DFT results

According to AM05, YHfRu2 (space group P4/mmm) has a D(E) averaged from about 0.2 eV below to about 0.2 eV above E_F of 0.393 states/eV per atom and a Fermi velocity averaged over the Fermi surface of 7.055 10⁵ m/s.

At the GGA-PBE level, Cs2Ge2Br3I3 (space group Pmmm) shows a calculated lowest direct band-gap energy E_dir of 0.548 eV.

At the revPBE level, C15 TaV2 (space group Fd-3m) shows a D(E) averaged from about 0.2 eV below to about 0.2 eV above E_F of 1.380 states/eV per atom.

According to r²SCAN+rVV10, Cu2CoPtAl4 (space group Cmmm) has a D(E) averaged from about 0.2 eV below to about 0.2 eV above E_F of 0.218 states/eV per atom, an electron spin polarization in an energy window around E_F of 1.78 % and a largest single-site spin moment (m_max) of 1.118 μB.

At the GW (G0W0 from PBE) level, LiCu3O2 (space group R-3m) (under 2.5 GPa pressure) shows a calculated lowest direct band-gap energy E_dir of 1.870 eV.

At the GGA-PBE level, InAlO3 (space group P63/mmc) ((10-10)-plane biaxial strain: +2%, cell clamped out of plane) shows a CBM effective mass of 0.25 m0.

According to GGA-PBEsol, PbSi2CGe2 (space group P3m1) has a mass density of 6.420 g cm⁻³, a mean nearest-neighbour (NN) spacing of 2.288 Å, a unit-cell parameter a of 3.201 Å, a lattice parameter c of 12.26 Å and a mean distance between the lead site and the 4 closest atoms of 3.173 Å.

According to GGA-PBEsol, Mn2CoPdNi12 (space group I4/mmm) has a magnetic moment of 0.95 μ_B/atom.

According to PET-OMat-S (machine-learned potential), Ni4AgCuSn2 (space group R-3m) (remark: without LO-TO splitting) has a maximum zone-center phonon frequency (no LO-TO splitting) of 216 cm-1.

At the GFN1-xTB (tight binding) level, BP (space group R-3m) shows a Voigt–Reuss–Hill shear modulus of 125.2 GPa, a polycrystalline Young's modulus (Hill) of 299.1 GPa, a c11 of 325.7 GPa, a c12 of 73.40 GPa, a c13 of 67.15 GPa and a c33 of 407.7 GPa. Measurements on BP (F-43m) find a shear modulus of 157 GPa (polycrystal, derived from nanoindentation modulus and X-ray bulk modulus) and a Young's modulus of 324 GPa.

According to PBE+D3(BJ), Al6P2As3Sb (space group Cm) (uniaxial strain ∥ [001]: +1.6%) (remark: doubtful) has a CBM effective mass of 0.16 m0.

At the GGA-PBE level, Cu2IrGa (space group Fm-3m) (in the Cu2CoGa lattice) shows a D(E) averaged from about 0.2 eV below to about 0.2 eV above E_F of 0.407 states/eV per atom and a Fermi velocity averaged over the Fermi surface of 7.331 10⁵ m/s.

At the GFN1-xTB (tight binding) level, NbW2MoSe8 (space group P3m1) (under 4 GPa pressure) shows a mean atomic volume of 17.6 A^3/atom.

According to LDA, Re4S3Se3Te2 (space group Pm) has a mean atomic volume of 19.4 A^3/atom.

According to GFN1-xTB (tight binding), ordered AlP0.25As0.75 (space group P-43m) has a softest optical mode frequency at q = 0 (negative if unstable) of 65.52 cm-1.

According to vdW-DF-cx, Ge2SiC (space group Cm) (+4.5% [001] uniaxial strain, lateral dimensions fixed) has a calculated bandgap energy of 0.00 eV.